First-principles data

1. RhNi2LuB2 (Imma, orthorhombic): r2SCAN cell volume per atom 11.2 Å³/atom
2. HfSrN2 (I41/amd, tetragonal): HSE06 cell volume per atom 14.4 Å³/atom
3. SrSeO4 (Cmcm, orthorhombic): r2SCAN cell volume per atom 15.8 Å³/atom [measured: SrSeO4 (P21/c): volume 14.52 Å³/atom (diffraction)]
4. PtNi2P6 (P21/c, monoclinic): r2SCAN cell volume per atom 14.3 Å³/atom
5. V2TiGe2 (P4/mbm, tetragonal): r2SCAN cell volume per atom 14.5 Å³/atom
6. SnCsBSe3 (Pm, monoclinic): r2SCAN+rVV10 cell volume per atom 34.4 Å³/atom
7. AlMgNaF6 (P-31c, trigonal): r2SCAN cell volume per atom 11.8 Å³/atom
8. NiTa4 (I4/m, tetragonal): PBE cell volume per atom 16.9 Å³/atom
9. FeZr2H5 (I4cm, tetragonal): r2SCAN cell volume per atom 8.5 Å³/atom
10. RuTi4Si3 (I4/mcm, tetragonal): r2SCAN cell volume per atom 14.7 Å³/atom
11. RbCeS2 (R-3m): r2SCAN cell volume per atom 30.1 Å³/atom [measured: volume 29.77 Å³/atom (293 K, diffraction)]
12. ZnPbCs2F6 (Fm-3m, cubic): r2SCAN+rVV10 cell volume per atom 17.9 Å³/atom